crystal & space group & functional & result & experiment \\
\hline
Sr5Ca3Mn7TiO24 & Cm & r2SCAN+U shifted to the HSE06 gap & static refractive index n(0) 2.55; high-frequency dielectric constant 6.50; refractive index n (λ = 589 nm) 2.90; zero-frequency electronic birefringence Δn(0) 0.018; refractive-index anisotropy at 589 nm 0.042; direct optical absorption onset E$_{onset}$ at 1 μm⁻¹ 2.34 eV & - \\
Cs$_{2}$KSc$_{3}$F$_{12}$ & R$\bar{3}$m & DFT (r2SCAN) & occupation n_5p per Cs atom 6.0; VBM-referenced center of mass of the occupied Cs 5p partial DOS -4.21 eV; occupation n_3p per K atom 6.0; VBM-referenced center of mass of the occupied K 3p partial DOS -8.87 eV; occupation n_3d per Sc atom 1.0; VBM-referenced center of mass of the occupied Sc 3d partial DOS -2.07 eV & - \\
NaBiSe$_{2}$ & R$\bar{3}$m & hybrid DFT (HSE06) & theoretical minimum direct energy gap 1.83 eV; theoretical band-gap energy (incl. SOC) 1.08 eV; theoretical lowest direct energy gap with spin–orbit effects 1.17 eV & - \\
LaCu$_{2}$SnN & Cmcm & DFT (r2SCAN) & first-neighbor distance r(Cu–N) 1.95 Å; first-neighbor distance r(La–N) 2.59 Å; first-neighbor distance r(Cu–Sn) 2.65 Å & - \\
SbO2 & Pnna & DFT (r2SCAN) & cell volume per atom 13.2 Å3/atom & volume 12.77 Å³/atom (diffraction) \\
Fe$_{5}$Ni$_{6}$Zn & Immm & DFT (r2SCAN) & volume dependence of the magnetic moment, ∂ln m/∂ln V 0.57; bulk modulus −V(∂P/∂V) 184 GPa & - \\
W$_{3}$Mo & R$\bar{3}$m & DFT (r2SCAN) & CIELAB lightness L* 80; CIELAB a* -1; color parameter b* 3; CIELAB chroma C* 3 & - \\
NbMnRuIr & F$\bar{4}$3m & DFT (r2SCAN) & absorption cross section per unit volume of a small sphere in water from 400 to 700 nm 6.3 μm²/μm³; absorption cross section per unit volume of a small sphere in water from 700 to 1350 nm 3.5 μm²/μm³ & - \\